Calculated properties

strontium lanthanum niobium oxide (Sr₂LaNbO₆) (space group Fm3̄m, no. 225); DFT (PBEsol) (remark: without LO-TO splitting); highest-frequency Γ mode without LO–TO splitting: 835 cm-1
barium platinum zinc silicide (BaPtZn₂Si) (space group I4mm, no. 107); PET-OMat-S (machine-learned potential); modulus of rigidity (Hill average): 23.79 GPa; VRH Young's modulus: 63.89 GPa; single-crystal elastic constant C11: 99.51 GPa; single-crystal elastic constant C12: 37.98 GPa; single-crystal elastic constant C13: 60.28 GPa; single-crystal elastic constant C33: 98.81 GPa
Cd₃CaF₄Cl₄ (space group Pm, no. 6); r2SCAN+D3(BJ); average nearest-neighbor distance around Cd (CN = 7): 2.476 angstrom; average nearest-neighbor distance around Ca (CN = 7): 2.492 angstrom
KLi2Sb (space group R-3m); DFT (PBEsol); Debye temperature ΘD from the average sound velocity: 250.6 K
ordered Cd₀.₂₅Zn₀.₇₅S (space group P4̄m2, no. 115); B3LYP; theoretical Eg^dir: 3.151 eV; vs experiment: Cd0.25Zn0.75S (alloy, P63mc): band gap 3.2 eV (film, optical absorption)
Zr₂HfS₄Se₂ (space group P3̄m1, no. 164); PET-OMat-S+D3(BJ) (machine-learned potential); E_f: -1.57 eV atom⁻¹
ordered Mg₀.₂₅Zn₀.₇₅S (space group P4̄3m, no. 215), -1.5% biaxial strain in the (001) plane; OFR2; V/N: 19.8 Å^3/atom
LiYCl4 (space group C2/m); DFT-LDA (remark: doubtful: it includes the strain energy of another functional's geometry); E_f: -2.31 eV atom⁻¹